First-principles data

MgIn3Sc4Ni2 in Amm2, No. 38 | GGA-PBEsol | bulk modulus: 73 GPa
FrTl2NbSe3S in Cm | r2SCAN meta-GGA | formation energy: -0.9 eV/atom
AgAlTe2 in Pmn2_1, No. 31 | r2SCAN meta-GGA | lattice constant a: 4.428 Å | lattice constant b: 8.918 Å | lattice constant c: 6.291 Å | density: 5.214 g/cm³ | mean distance to the nearest neighbour: 2.615 Å | mean distance from Te to its 4 nearest neighbours: 2.725 Å
In4AlSb5 in I-4m2, No. 119 | PET-OMAD-S (machine-learned potential) | lowest optical phonon at the zone centre (negative if imaginary): 36.16 cm⁻¹
Y2PtTe in R-3m, No. 166 | GGA-PBEsol | density of states within about 0.2 eV of the Fermi level: 0.574 states/eV per atom | mean Fermi velocity: 3.568 10⁵ m/s | shear modulus (Hill average): 30.98 GPa | Young's modulus (Hill average): 81.41 GPa | elastic constant C11: 112.2 GPa | elastic constant C12: 42.23 GPa
Sn4SSe2Te in C2/m | r2SCAN0 | calculated smallest direct gap: 0.219 eV
CsLi2P in R-3m, No. 166 | AM05 | volume: 25 Å³/atom
V2W2CN3 in Pmm2, No. 25 | SOGGA | density of states within about 0.2 eV of the Fermi level: 0.288 states/eV per atom
Mg4IrPtSi2 in P-6m2 | vdW-DF-cx | density of states within about 0.2 eV of the Fermi level: 0.159 states/eV per atom
Ca2SnS3 in Immm, No. 71 | GGA-PBEsol | formation energy: -1.6 eV/atom
Si2Te in Cmcm, No. 63, pressure: 4 GPa | rVV10 | lowest optical phonon at the zone centre (negative if imaginary): 27.21 cm⁻¹
Li9NSe3 in Pm-3m, No. 221, in the unit cell of Li9NS3 | DFT-LDA | calculated smallest direct gap: 2.316 eV
Fe2NiSi in Imm2 | MS1 | net magnetic moment: 1.3 μB/atom; vs expt.: Fe2NiSi (inverse Heusler, Hg2CuTi type, F-43m): saturation moment per atom 1.025 μB (SQUID magnetometry)
AlSeCl7 in P1, at 2 GPa | r2SCAN+D3(BJ) | longest distance from Se to its first shell of neighbours: 2.164 Å | change in volume: -10.66 %
K2CdSnS4 in I-42m, at 1.5 GPa | GGA-PBEsol | calculated band gap: 2.2 eV; vs expt.: K2CdSnS4 (monoclinic) at ambient pressure: band gap 2.2 eV
Cu2HgTiSSe3 in Cm | PET-MAD-S 1.6 (machine-learned potential) | volume: 23 Å³/atom
Ga3Al5As4P4 in R3m, No. 160 | GGA-PBEsol (remark: doubtful) | mean electronic relative permittivity: 10.01 | mean lattice thermal conductivity at 300 K: 25.78 W/(m K) | lattice thermal conductivity across the c axis at 300 K: 31.43 W/(m K) | lattice thermal conductivity along the c axis at 300 K: 14.47 W/(m K) | mean lattice thermal conductivity at 300 K with a single isotope of each element: 26.06 W/(m K) | long-wavelength refractive index (mean over directions): 3.164
Ta2VFe3 in R-3m, No. 166 | GGA-PBEsol | formation energy: -0.3 eV/atom
Be2CdS2Se in Cmc2_1, No. 36 | SCAN | mean electron effective mass: 0.51 m_e
Ga2CS in I-42d, No. 122, (100) in-plane biaxial strain of -1.2% | GGA-PBEsol | static dielectric constant: 13
Sr2CaTe3 in P-3m1, No. 164 | r2SCAN meta-GGA | hole mass (harmonic mean over directions): 0.371 m_e | shear modulus (Hill average): 23.47 GPa | Young's modulus (Hill average): 58.00 GPa | elastic constant C11: 65.74 GPa | elastic constant C12: 18.83 GPa
BeCd2Zn5S8 in R3m, No. 160 | r2SCAN0+SOC | calculated band gap: 3.7 eV
YNi in P21/m | DFT-LDA | calculated band gap: 0.0 eV
Se in P4_2/mnm, No. 136 | r2SCAN+D3(BJ) (remark: doubtful) | lattice constant c: 3.222 Å
MgHg4Se2Te3 in I-4m2, No. 119 | HISS | volume: 32 Å³/atom
CaZrCu2 in P4/mmm, No. 123 | GGA-PBEsol | lowest optical phonon at the zone centre (negative if imaginary): 105.7 cm⁻¹
Hf2Zr2TiCrN6 in C2 | PET-OMat-S (machine-learned potential) (remark: not the ground state) | bulk modulus: 232 GPa
antimonselite (Sb2Se3), [001] axis strained uniaxially by +1% | MACE-MPA-0+D3(BJ) (machine-learned potential) | volume: 27 Å³/atom; vs expt.: unstrained Sb2Se3 (Pnma): volume 26.92 Å³/atom (diffraction)
SrMgZn in P4/nmm, No. 129 | HSE06 hybrid DFT | bulk modulus: 28 GPa
Ru4Cu3NiP4 in P-43m | SevenNet-0 (machine-learned potential) | bulk modulus: 191 GPa
MoP in Pnma, No. 62 | PET-OMAD-S (machine-learned potential) | lowest optical phonon at the zone centre (negative if imaginary): 175.7 cm⁻¹
MgHf2C in P6_3/mmc, No. 194 | r2SCAN-L | density of states within about 0.2 eV of the Fermi level: 0.614 states/eV per atom